ZnMg3O4 (space group P-43m, no. 215), (001)-plane biaxial strain: -1% / HSE06@PBE / calculated VBM–CBM gap: 4.3 eV
AuInSe (space group Cmme, no. 67) / SevenNet-0 (machine-learned potential) (remark: without LO-TO splitting) / ω_max(Γ): 245 cm^-1
Sn2CuAg5 (space group Pm, no. 6), (001)-plane biaxial strain: +1.6% / r2SCAN / V/N: 18 Å^3/atom
Sn3MgO4 (space group P4mm, no. 99) / rev-vdW-DF2 / enthalpy of formation: -1.7 eV atom⁻¹
cinnabar mercuric telluride, (0001)-plane biaxial strain: -1% / PET-OMat-S+D3(BJ) (machine-learned potential) / wavenumber of the lowest-lying optical phonon at the Brillouin zone centre (negative if imaginary): 28.74 cm^-1
L10 FeNi (space group P4/mmm) / EAM (force field) / V/N: 11 Å^3/atom; vs experiment: volume 11.49 Å³/atom (diffraction)
AlGaP2 (space group P3m1, no. 156) / PBEsol+D3(BJ) / V/N: 20 Å^3/atom
4H-zinc(II) sulfide, (0001)-plane biaxial strain: -2.25% / PET-OMat-S (machine-learned potential) / strain energy: 9.670 meV atom⁻¹ / mean in-plane stress σ∥ (positive = tensile): -3.492 GPa
Pb2ZrTiO6 (space group Pmm2) / PBEsol / density ρ: 7.940 g cm⁻³ / avg. NN distance rNN: 2.036 Å
Co6CaAs4 (space group P-6m2, no. 187) / PBE / net magnetic moment μ: 0.0 μB/atom
MoSeTe (space group P63mc, no. 186), (0001) biaxial strain, ε∥ = +1%, ε⊥ = 0 / PET-OMat-S+D3(BJ) (machine-learned potential) / strain energy: 2.652 meV atom⁻¹ / mean in-plane stress σ∥ (positive = tensile): 1.922 GPa
tetragonal barium titanium oxide (space group P4mm, no. 99), (001) biaxial strain, ε∥ = +2%, ε⊥ = 0 / PBE / strain energy: 11.18 meV atom⁻¹ / mean in-plane stress σ∥ (positive = tensile): 6.470 GPa
CuAg (space group P4/mmm, no. 123), under uniaxial strain of -3% in the [001] direction / EAM (force field) / strain energy: 3.208 meV atom⁻¹ / uniaxial normal stress (compression negative): -2.252 GPa
ZnMgSe2 (space group R-3m, no. 166), under 0.5 GPa pressure / PET-MAD-S 1.6 (machine-learned potential) / V/N: 20 Å^3/atom
Al2Ga2BP5 (space group R3m, no. 160), under uniaxial strain of -4.5% in the [11-20] direction / PBE / strain averaged over the two transverse directions: 1.044 %
rock-salt lutetium mononitride, (001)-plane biaxial strain: +0.8% / LDA / electronic density of states near the Fermi level (within about 0.2 eV): 0.048 states/eV per atom / strain energy: 2.034 meV atom⁻¹ / mean in-plane stress σ∥ (positive = tensile): 3.702 GPa
SnSi2 (space group P6/mmm, no. 191) / PET-OMat-S (machine-learned potential) / relative energy vs. the Cm polymorph: 264.4 meV atom⁻¹
BaSrTi2O6 (BST50) (space group Amm2, no. 38) / PET-OMat-S (machine-learned potential) / V/N: 13 Å^3/atom
AgNi (space group R-3m, no. 166) / MACE-MPA-0 (machine-learned potential) / K0: 123 GPa
Ga6PAs5 (space group P3m1, no. 156), (10-10)-plane biaxial strain: -2.4% / r2SCAN / directionally averaged hole effective mass (harmonic mean): 0.186 m_0 / strain energy: 14.59 meV atom⁻¹ / mean in-plane stress σ∥ (positive = tensile): -4.358 GPa
Nb2HfN3 (space group P-3m1, no. 164), lattice fixed to that of HfZr2N3 / LDA / electronic density of states near the Fermi level (within about 0.2 eV): 0.458 states/eV per atom
SiGe (space group P-3m1, no. 164), (0001)-plane biaxial strain: +4.5% / PBE / wavenumber of the lowest-lying optical phonon at the Brillouin zone centre (negative if imaginary): 47.90 cm^-1
InZn2Mn3 (space group P4/mmm, no. 123) / PET-OMat-S (machine-learned potential) (remark: without LO-TO splitting) / ω_max(Γ): 225 cm^-1
B4N3As (space group Pmm2, no. 25) / PBE+D3(BJ) / enthalpy of formation: -0.2 eV atom⁻¹